crystal & symmetry & case & lab value & method & remark & volume [Å³ per atom] \\
\hline
N3Sc2Y & C2/m & biaxially strained by -0.5% in the (100) plane & - & DFT (PBE) & - & 12.5 \\
C14 Mn2Ti & - & biaxially strained by +1% in the (0001) plane & unstrained Mn2Ti (P63/mmc): volume = 13.27 Å³/atom (diffraction) & DFT (PBEsol) & - & 12.3 \\
Pb2STe & Pm & - & - & DFT (PBEsol) & - & 30.9 \\
CdMg3Se2Te2 & Pmmm & - & - & PET-OMat-S (machine-learned potential) & - & 24.6 \\
HfO6Pb2Sn & R3m & uniaxial strain ε = -3% along [11-20] & - & DFT (PBE) & - & 14.3 \\
BrCsGeI2 & Pmmm & - & - & PET-OMAD-S (machine-learned potential) & - & 37.3 \\
Mg3O7Ti2 & Cmc21 & - & - & SevenNet-0 (machine-learned potential) & - & 10.4 \\
GeBiSbSe4 & I-4m2 & - & - & SevenNet-0 (machine-learned potential) & - & 27.7 \\
GaIn2N3 & P3m1 & - & - & DFT-LDA & - & 13.8 \\
F6TaZr & Fm-3m & - & - & DFT (r2SCAN) & - & 17.9 \\
TaNbMo2Al12 & Pmmm & -3% biaxial strain in the (001) plane & - & PET-OMat-S (machine-learned potential) & - & 14.9 \\
fluorite-type Al2Cu & - & - & Al2Cu (I4/mcm): volume = 14.96 Å³/atom (diffraction) & DFT (PBEsol) & - & 15.6 \\
Y5Si3C & P63/mcm & - & - & PET-MAD-S 1.6 (machine-learned potential) & - & 22.4 \\
Al2GaInSe6 & P-3m1 & - & - & DFT (PBE) & - & 25.1 \\
Ni3PdRu4Si4 & Pm & - & - & DFT (r2SCAN) & - & 12.4 \\
Co2Nb & Fd-3m & - & volume = 12.95 Å³/atom (diffraction) & DFT (r2SCAN) & - & 12.4 \\
CoGeIrSi & Pmm2 & - & - & PET-OMat-S (machine-learned potential) & - & 13.4 \\
H4O3Sr & Pmc21 & biaxially strained by +0.8% in the (100) plane & - & PBE+D3(BJ) & - & 9.4 \\
CaMgF4 & P4/mmm & -2% biaxial strain in the (100) plane & - & PET-OMat-S (machine-learned potential) & - & 11.9 \\
Cd2FN & R-3m & - & - & WC & - & 14.3 \\
Ga2AlP3 & P3m1 & - & - & GFN1-xTB (tight binding) & - & 22.1 \\
Al4Ba & I4/mmm & - & - & DFT (r2SCAN) & - & 23.6 \\
γ-phosphorus(V) nitride & - & uniaxial strain ε = -1.2% along [001] & unstrained P3N5 (Imm2): volume = 9.25 Å³/atom (diffraction) & PET-MAD-S 1.6 (machine-learned potential) & - & 9.3 \\
AgCsO & I4/mmm & under 2 GPa pressure & AgCsO (I4/mmm) at ambient pressure: volume = 26.96 Å³/atom (diffraction) & MACE-MPA-0 (machine-learned potential) & - & 26.1 \\
BiSbSeTe2 & P21/m & biaxially strained by +0.8% in the (010) plane & - & SevenNet-0+D3(BJ) (machine-learned potential) & - & 31.1 \\
Co2NiSi2Ti & Pmc21 & uniaxial strain ε = +3% along [100] & - & PET-OMat-S (machine-learned potential) & - & 11.9 \\
rock-salt ScSe & Fm-3m & - & volume = 20.09 Å³/atom (diffraction) & DFT-LDA & - & 19.1 \\
fcc nickel & - & - & volume = 10.94 Å³/atom (293 K, diffraction) & DFT (PBEsol) & - & 10.4 \\
Cr2CuS4Sc & P4/mmm & under 2.5 GPa pressure & - & DFT (PBE) & - & 16.1 \\
BaCaTi2O6 & Imm2 & +2% biaxial strain in the (100) plane & - & rigid-ion Morse (force field) & doubtful & 12.5 \\
Co3F8Zn & P2/m & uniaxial strain ε = -1.5% along [010] & - & PET-OMat-S (machine-learned potential) & - & 12.1 \\
HgSTeZn & R3m & under 4 GPa pressure & - & PET-MAD-S 1.6 (machine-learned potential) & - & 25.4 \\